Simulation summary

Compound; Space group; System; experiment; Theory; Computed band gap [eV]
Na₃TaNb₂O₉; P-3m1; -; -; HSE06@PBE; 3.66
AlBN2; P3m1; +1.5% biaxial strain in the (0001) plane; -; GGA-PBEsol; 4.25
SnSi₅C₆; Cm; +2.4% biaxial (001) strain at constant perpendicular cell length; -; GGA-PBE; 1.12
La₂CdSi; Amm2; -; -; GGA-PBE; 0.00
NbSe₂; -; 2D form; -; HSE; 0.00
Ga₂Si₂O₇; Fd-3m; under an applied pressure of 6 GPa; -; HSE03; 3.29
rock-salt MgSe; Fm-3m; -; MgSe (zinc blende, F-43m): band gap = 4.05 eV (300 K); GW (G₀W₀@LDA); 2.77
KNaPdH₄; I-4m2; -; -; HSE06@PBE; 3.54
La₂Zr₂O₇ pyrochlore; -; [001] axis strained uniaxially by +3%; -; HSE; 5.51
cubic Laves phase YAl₂; -; -; band gap = 0 eV (a metal, no gap); GGA-PBE; 0.00
VMnNi6; Pmm2; -; -; PW91; 0.00
ordered Hf₀.₅Zr₀.₂₅Ti₀.₂₅S₀.₅Se₁.₅; Cm; biaxial ε∥ = -0.75%, (100) plane; -; LDA; 0.00
WMo₂Si₆; C222; biaxial ε∥ = -1.5%, (010) plane; -; HSEsol; 0.39
InAl₅Sb₆; P31m; biaxial ε∥ = +1.2%, (10-10) plane; -; GLLB-SC; 1.42
In3AlP4; P3m1; -; In3AlP4 (alloy, P63mc): band gap = 2.05 eV (nanostructure, 300 K, cathodoluminescence); RPBE; 0.91
CuAgGeO₃; Pmm2; -; -; vdW-DF; 0.00
NaInS2; R-3m; on the lattice of NaBiS2; unstrained NaInS2 (R-3m): band gap = 2.3 eV; LDA (VWN); 1.21
GaB₅N₃Sb₃; P3m1; under an applied pressure of 4.5 GPa; -; LDA; 0.00
hexagonal ReB₂; -; -; -; revPBE; 0.00
ordered Sn₀.₄Ge₀.₆Te; C2/m; biaxial ε∥ = +1.5%, (001) plane; -; r²SCAN; 0.00
Li₇TaO₆; R3; -; -; HSE06@PBE; 6.40
ordered Na₀.₅Li₀.₅NbS₃; R3; -; -; r²SCAN; 1.10
Sn2SbVO6; Amm2; on the lattice of Sn2SbNbO6; -; r2SCAN+rVV10; 1.41
CsHgSbSe₃; Cmc2₁; biaxial ε∥ = +1%, (100) plane; unstrained CsHgSbSe3 (Cmcm): band gap = 1.6 eV (powder, diffuse reflectance); WC; 0.90
o-HfO₂; Pca2₁; -; HfO2 (phase not stated): band gap = 5.9 eV; GGA-PBEsol; 4.34
Sr₂H₂ClBr; P4mm; applied [110]–[001] shear of +6.75%; -; AM05; 3.81
ordered InGa₀.₅Al₀.₅O₃; R3; biaxial ε∥ = +2.4%, (0001) plane; -; HSE06@PBE; 3.32
BiP; -; sheet; -; GGA-PBEsol; 0.00
ZrTiN2; P4/mmm; -; -; r2SCAN+rVV10; 0.00
InGaO₃; R3c; -; InGaO3 (β-Ga2O3 type, C2/m): band gap = 3.3 eV (approximate); HSEsol; 3.03
anatase (TiO₂); -; applied [100]–[001] shear of +3%; unstrained TiO2 (I41/amd): optical gap = 3.2 eV (the edge, not the first allowed direct transition, at room temperature, by optical absorption); PBE0; 4.38
ordered Al₁.₅Ga₀.₅O₃; Cm; biaxial ε∥ = -4.5%, (010) plane; Al1.5Ga0.5O3 (alloy, R-3c): band gap = 7.88 eV (film, XPS energy-loss onset); r²SCAN; 5.29